Calculated properties

lithium hexafluoromanganate(IV) [I-42d] | r2SCAN meta-GGA | formation energy from the elements -2.83 eV per atom
LiGeTaO5 [Cc] | r2SCAN meta-GGA | formation energy from the elements -2.51 eV per atom
ClS2ScSn [Pnma] | DFT (PBE) | formation energy from the elements -1.40 eV per atom
BiGaO3 [R-3] | r2SCAN meta-GGA | formation energy from the elements -1.64 eV per atom
O2-type LCO | r2SCAN meta-GGA | formation energy from the elements -1.73 eV per atom; vs experiment: LiCoO2 (R-3m): formation enthalpy -678.1 kJ/mol (powder, 298 K, high-temperature oxide melt drop solution calorimetry)
InO6Sr2Ta [C2] | r2SCAN meta-GGA | formation energy from the elements -2.94 eV per atom
silver(I) telluride [P-3m1] | DFT (PBE) | formation energy from the elements 0.05 eV per atom; vs experiment: Ag2Te (P21/c): formation enthalpy -36 kJ/mol (298.15 K)
LuPbPt2Zr [P4_2/mnm] | r2SCAN meta-GGA | formation energy from the elements -1.03 eV per atom
Rh3Pt6B [R3m] | r2SCAN meta-GGA | formation energy from the elements -0.10 eV per atom
Na4Li2Sc4S9 [P3m1], no spin | r2SCAN meta-GGA | formation energy from the elements -1.89 eV per atom
Fe8NiRh [P1] | r2SCAN meta-GGA | formation energy from the elements -0.07 eV per atom
CsCuF6Pd [C2/c] | r2SCAN meta-GGA | formation energy from the elements -2.02 eV per atom